DFT results

r²SCAN+D3(BJ) predicts that hexagonal SnWS4 (space group P-6m2, #187) (remark: without LO-TO splitting) has a highest Γ-point phonon frequency of 415 cm-1.
PET-OMat-S (machine-learned potential) gives trigonal Co2AlSi2 (space group P-3m1, #164) ((10-10)-plane biaxial strain: -0.75%) (remark: without LO-TO splitting) a highest Γ-point phonon frequency of 436 cm-1.
PBEsol gives delta-gallium(III) oxide (external pressure of 1.5 GPa) (remark: without LO-TO splitting) a highest Γ-point phonon frequency of 702 cm-1. Experimentally, Ga2O3 (C2/m) has a highest zone-centre phonon of 767 cm⁻¹ (at room temperature, by Raman scattering, on a single crystal).
PBEsol gives TaVCu6Zn4 (space group I4/mmm) (+1.2% shear strain between [110] and [001]) (remark: without LO-TO splitting) a highest Γ-point phonon frequency of 283 cm-1.
HSEsol predicts that infinite-layer SrCuO2 (+0.75% [100] uniaxial strain) (remark: without LO-TO splitting) has a highest Γ-point phonon frequency of 547 cm-1. Experiment gives unstrained SrCuO2 (Cmcm) a highest zone-centre phonon of 580 cm⁻¹ (single crystal, polarized far-infrared reflectivity fit).
PET-OMat-S+D3(BJ) (machine-learned potential) gives CdI2-type tin diselenide (+3% [11-20] uniaxial strain) (remark: doubtful: it relaxed to a cell whose proportions differ from the given one's by over 8%; without LO-TO splitting) a highest Γ-point phonon frequency of 232 cm-1.
PBEsol predicts that monoclinic CaZrP2O8 (space group C2/m, #12) (remark: without LO-TO splitting) has a highest Γ-point phonon frequency of 1191 cm-1.
PET-MAD-S 1.6 (machine-learned potential) predicts that tetragonal Ga4Sn2TeS (space group I-4, #82) (remark: without LO-TO splitting) has a highest Γ-point phonon frequency of 239 cm-1.
PBEsol predicts that RhAg3Zn4 (space group P4/mmm) (remark: without LO-TO splitting) has a highest Γ-point phonon frequency of 208 cm-1.
PBEsol predicts that scheelite-type zirconium silicate (external pressure of 15 GPa) (remark: without LO-TO splitting) has a highest Γ-point phonon frequency of 932 cm-1. In experiments on ZrSiO4 (I41/a) at ambient pressure, the highest zone-centre phonon is 887 cm⁻¹ (298 K, Raman).
PBEsol predicts that Na4ZnAs2 (space group R-3m) (remark: without LO-TO splitting) has a highest Γ-point phonon frequency of 332 cm-1.
r2SCAN predicts that orthorhombic Ga4PAsSb2 (space group Pmm2, #25) (+0.75% [010] uniaxial strain) (remark: without LO-TO splitting) has a highest Γ-point phonon frequency of 326 cm-1.